Calculated properties

In experiments on TbMnO3 (Pnma), the ordered moment is 3.9 μB (single crystal, for Mn, 15 K, neutron diffraction). TbMnO3 (terbium manganite) [Pnma, orthorhombic] was studied in GGA-PBE (remark: 4f moments left out), where its spin contribution to the Mn magnetic moment equals 3.02 Bohr magnetons. Experimentally, Nb (Im-3m) has a C44 of 28.7 GPa (single crystal, 300 K). body-centered cubic niobium metal was studied in OFR2, where its second-order elastic constant C33 equals 250 GPa, its second-order elastic constant C44 equals 18.6 GPa and its second-order elastic constant C66 equals 18.6 GPa. β-cadmium tellurite [Pnma, orthorhombic] was studied in MS2, where its theoretical min. direct gap equals 2.87 eV. In the lab, Cr2AlC (P63/mmc) shows a longitudinal speed of sound of 8000 m/s, or 8 km/s (approximate, from two later studies), a transverse speed of sound of 4770 m/s (211 MAX phase) and a Debye temperature of 644 K (211 MAX phase, from elastic constants). Within LAK, 211 MAX phase chromium aluminum carbide is found to have a longitudinal sound speed of 7.60 km s⁻¹, a transverse sound velocity of 4.83 km s⁻¹ and a Θ_D of 694 K. Within rVV10, monoclinic tungsten dioxide is found to have a net magnetization of 0.00 μ_B/atom. As measured, SrCu2O2 (I41/amd) has a = 5.469, c = 9.826 Å (powder). SrCu2O2 [I41/amd, tetragonal] was studied in optB88-vdW, where its lattice parameter along the a axis equals 5.486 angstrom and its c-axis lattice parameter equals 9.866 angstrom. As measured, Mg (P63/mmc) has a highest zone-centre phonon of 7.23 THz (hcp, 290 K, Γ3+ mode, from force-constant fit to measured phonon data). Within revPBE, hcp magnesium metal [P63/mmc, hexagonal] (remark: without LO-TO splitting) is found to have an ω_max(Γ) of 244 cm⁻¹. Experimentally, B4C (R-3m) has a formation enthalpy of -17.1 kcal/mol, or -0.148 eV/atom (298 K). Within optB88-vdW, rhombohedral B4C [R-3m] is found to have a heat of formation of -0.05 eV atom⁻¹. In(OH)3 (indium(III) hydroxide) [R-3, rhombohedral] was studied in RPBE, where its lattice parameter along the a axis equals 11.651 angstrom and its c-axis lattice parameter equals 7.055 angstrom. In experiments on CeAl2 (Fd-3m), the formation enthalpy is -150 kJ/mol (give or take 0.021, at 300 K, by direct isoperibol calorimetry). cubic Laves phase cerium dialuminide was studied in r²SCAN, where its heat of formation equals -0.52 eV atom⁻¹. Experiment gives VCl2 (P-3m1) a = 3.601, c = 5.835 Å (CdI2 type). Within BLYP, 1T-vanadium dichloride (remark: it relaxed far from the starting structure) is found to have a lattice parameter along the a axis of 3.665 angstrom and a c-axis lattice parameter of 11.389 angstrom. Be4Si2O7(OH)2 [Cmc21] was studied in PBE0, where its heat of formation equals -2.58 eV atom⁻¹. K3Ta2AsS11 [Cc, monoclinic] was studied in r²SCAN, where its heat of formation equals -0.98 eV atom⁻¹. Measurements on CrO2 (P42/mnm) find a formation enthalpy of -582.8 kJ/mol (298 K). Within optB88-vdW, rutile CrO2 [P42/mnm] is found to have a heat of formation of -2.18 eV atom⁻¹. Experiment gives RbF (Fm-3m) a highest zone-centre phonon of 156 cm⁻¹ (far-infrared reflection). Within BEEF-vdW, rock-salt RbF [Fm-3m] (remark: without LO-TO splitting) is found to have an ω_max(Γ) of 125 cm⁻¹. Measurements on Ga2O3 (C2/m) find a band gap of 4.9 eV (direct). β-Ga2O3 [C2/m] was studied in revTPSS, where its theoretical band gap equals 2.18 eV.